Simulation summary

* NaMnO4 (space group P21/c), Re substituting for Mn, 1 in 4: DD-RSH-CAM calculated maximum gap around the Fermi energy 6.025 eV, calculated HOMO-LUMO energy gap ΔEHL 6.025 eV
* CsRu₂As₂ (space group I4/mmm), (101) surface plane, d_slab = 3.9 Å: PBEsol work function 4.18 eV
* SrPdGe₃ (space group I4mm), Cd_Pd defect, 1 of 5 replaced: HSE06 DOS within ~0.4 eV of EF 0.263 states/eV per atom
* CaH2O2 (space group P-3m1): RS-DDH calculated maximum gap around the Fermi energy 8.052 eV, calculated HOMO-LUMO energy gap ΔEHL 8.052 eV
* Zn5S2SeTe2 (space group R3m): Stillinger-Weber (force field) second-order elastic constant C44 27.28 GPa, ν (Hill average) 0.335, longitudinal sound speed in the polycrystalline material 5.324 km/s, transverse wave speed cT in a polycrystalline solid 2.652 km/s, Debye temperature derived from elastic moduli 307.4 K
* Hg₂TeBr₃ (space group P2₁/c), neutral Liᵢ defect, cell size N_atoms = 24: LDA (remark: doubtful: the moment doesn't fit the electron count, so bands are partly filled on this k-mesh) calculated maximum gap around the Fermi energy 1.269 eV, calculated HOMO-LUMO energy gap ΔEHL 0.000 eV; vs observed: undoped Hg2TeBr3 (P21/c): band gap = 2.03 eV (optical absorption edge)
* Ag₂PO₄ (space group I4/mmm), neutral V_O defect, cell size N_atoms = 28: r2SCAN DOS within ~0.4 eV of EF 0.326 states/eV per atom
* W₂TiMoSe₈ (space group Pmm2): r²SCAN+SOC DOS within ~0.4 eV of EF 0.292 states/eV per atom
* hcp Ag, Na_Ag defect, 1 of 36 replaced: r2SCAN lattice parameter a 2.906 Å, lattice parameter c 4.772 Å, average distance from the dopant site to its 12 nearest neighbors 2.937 Å, relative change in volume per atom 0.561 %
* HfGe₃O₈ (space group P2/m), neutral V_O defect (site 4 of 4), cell size N_atoms = 48: r²SCAN+rVV10 calculated maximum gap around the Fermi energy 1.878 eV, calculated HOMO-LUMO energy gap ΔEHL 1.878 eV
* hexagonal Na₃P (space group P6₃/mmc): PBE0 calculated maximum gap around the Fermi energy 1.760 eV, calculated HOMO-LUMO energy gap ΔEHL 1.760 eV
* InGaSTe (space group P-6m2), P substituting for Te, 1 in 8: r²SCAN+D3(BJ) calculated HOMO-LUMO energy gap ΔEHL 0.000 eV